| crystal | space group | case | theory | remark | result | experiment |
|---|---|---|---|---|---|---|
| alumina | Cmc2_1, no. 36 | +3% biaxial (001) strain at constant perpendicular cell length | rigid-ion Morse (force field) | - | strain energy E_s 11.59 meV/atom; avg. in-plane stress (+ = tension) 5.451 GPa | - |
| TaZrHf2N4 | P3m1, no. 156 | - | r2SCAN+SOC | - | average volume per atom 11.4 Å^3/atom | - |
| MoSi2-type Ti2Pd | I4/mmm | +0.75% biaxial strain in the (110) plane | DFT (PBEsol) | - | average volume per atom 15.7 Å^3/atom | unstrained Ti2Pd (I4/mmm): volume = 16.00 Å³/atom (diffraction) |
| AlZnAsTe | R3m, no. 160 | - | DFT (PBEsol) | - | direction-averaged hole mass m_h (harmonic mean) 0.206 m0; arithmetic mean of the Voigt and Reuss shear moduli 31.04 GPa; aggregate Young's modulus Y (VRH) 79.48 GPa; elastic stiffness coefficient c11 108.4 GPa; elastic stiffness coefficient c12 39.61 GPa | - |
| SnGe5Si2 | I-4, no. 82 | - | DFT (PBEsol) | - | formation energy 0.03 eV/atom | - |
| SnZnPb2Te4 | R3m, no. 160 | - | PET-MAD-S 1.6 (machine-learned potential) | - | average volume per atom 32.7 Å^3/atom | - |
| ZrWGe2Si2 | P4mm | - | rev-vdW-DF2 | - | N(E) within ~0.2 eV of E_F 0.296 states/eV per atom | - |
| Al3CuNiRh | P4mm, no. 99 | - | hybrid DFT (HSE06) | - | formation energy -0.76 eV/atom | - |
| PdZn4La | F-43m, no. 216 | - | HISS | - | lowest optical-branch frequency at the BZ center (negative for an imaginary mode) 23.01 cm^-1 | - |
| Be2Sn2P3As | C2 | +1.2% biaxial strain in the (001) plane | hybrid DFT (HSE06) | - | calculated E_g 1.45 eV | - |
| AlInN2 | R-3m, no. 166 | pressurized to 3 GPa | hybrid DFT (HSE06) | - | calculated E_g 3.24 eV | Al0.5In0.5N (alloy, wurtzite, P63mc): optical gap = 2.56 eV (film, sputtered on sapphire, degenerate n-type 10^20-10^21 cm-3, Burstein-Moss shifted) |
| Ga2ZnLa3 | P4/mmm, no. 123 | - | DFT-LDA | - | average volume per atom 25.1 Å^3/atom | - |
| LiSrP | P63/mmc | - | DFT (PBEsol) | - | formation energy -1.01 eV/atom | - |
| RbMgTlF4 | I4mm | -1.2% biaxial strain in the (001) plane | DFT (r2SCAN) | without LO-TO splitting | highest Γ-point phonon frequency 476 cm^-1 | - |
| RhCaP | P-6m2, no. 187 | - | DFT (PBEsol) | - | lowest optical-branch frequency at the BZ center (negative for an imaginary mode) 147.9 cm^-1 | - |
| VTaGe | P-62m, no. 189 | - | hybrid DFT (HSE06) | - | N(E) within ~0.2 eV of E_F 0.142 states/eV per atom; spin polarization around the Fermi energy -14.28 %; highest spin magnetic moment among all atomic sites 1.674 Bohr magnetons | - |
| Ru2VTiSi4 | P4/mmm, no. 123 | - | DFT (r2SCAN) | doubtful: the cells may be in different spin or electronic states, so their differences needn't come from the stated change | N(E) within ~0.2 eV of E_F 0.559 states/eV per atom | - |
| GaYSi2O7 | C2, no. 5 | - | TASK | doubtful | direction-averaged hole mass m_h (harmonic mean) 2.098 m0 | - |
| Cu2GeO3 | Imm2 | - | PET-MAD-S 1.6 (machine-learned potential) | - | average volume per atom 11.9 Å^3/atom | - |
| MoWTa2P4 | P3m1, no. 156 | - | DFT (r2SCAN) | - | electrical resistivity at 300 K 40.7 μΩ·cm | - |
| Hf2Nb2CN3 | P-3m1 | - | HSE03 | - | calculated E_g 0.00 eV | - |
| Ga2Sc6C | Fm-3m, no. 225 | - | hybrid DFT (HSE06) | - | calculated E_g 0.00 eV | - |
| VCdAg2Te4 | I-42m, no. 121 | ε_[001] = -1.5%, uniaxial | N12 | - | magnetic moment per atom 0.12 μ_B/atom | - |
| aluminum niobate | P2/c, no. 13 | - | DFT (r2SCAN) | - | mass density 5.072 g/cm³; mean nearest-neighbour (NN) spacing 1.891 Å; cell length a 4.542 Å; unit-cell parameter b 5.450 Å; lattice constant c 4.867 Å; interaxial angle β in the conventional cell 91.89 ° | - |
| zirconium trisulfide | P2_1/m, no. 11 | under uniaxial strain of +2.25% in the [100] direction, other dimensions fixed | MACE-MPA-0+D3(BJ) (machine-learned potential) | without LO-TO splitting | highest Γ-point phonon frequency 494 cm^-1 | unstrained ZrS3 (P21/m): highest zone-centre phonon = 529 cm⁻¹ (298 K, Ag mode, Raman) |
| Ti2Y | R-3m, no. 166 | - | MACE-MPA-0 (machine-learned potential) | - | average volume per atom 21.2 Å^3/atom | - |
| Rh2AlSc | Fm-3m, no. 225 | - | DFT (r2SCAN) | without LO-TO splitting | highest Γ-point phonon frequency 301 cm^-1 | - |
| α-V2O5 | Pmmn | -1% biaxial strain in the (001) plane | DFT (PBEsol) | - | static ε_r 15.4 | unstrained V2O5 (Pmmn): static permittivity = 13.84 |
| Al5Ru3 | Amm2, no. 38 | - | DFT (r2SCAN) | - | average volume per atom 14.1 Å^3/atom | - |
| RhMgTlI6 | P312, no. 149 | - | DFT (PBEsol) | - | elastic stiffness coefficient c13 12.38 GPa; elastic stiffness coefficient c33 17.21 GPa; elastic stiffness coefficient c44 8.68 GPa; isotropic Poisson ratio (VRH) 0.315; polycrystalline P-wave velocity 2.234 km/s; S-wave velocity of the polycrystalline material 1.162 km/s | - |
| AlSc2YN4 | R-3m, no. 166 | - | DFT (PBEsol) | without LO-TO splitting | highest Γ-point phonon frequency 663 cm^-1 | - |
| V3CN2 | Ima2, no. 46 | - | PBEsol+DMFT | - | largest long-lived d-shell local moment in the paramagnetic state 0.090 Bohr magnetons; largest unscreened (instantaneous) d-shell local moment 1.700 Bohr magnetons; ratio of the quasiparticle effective mass to the band mass 1.202 | - |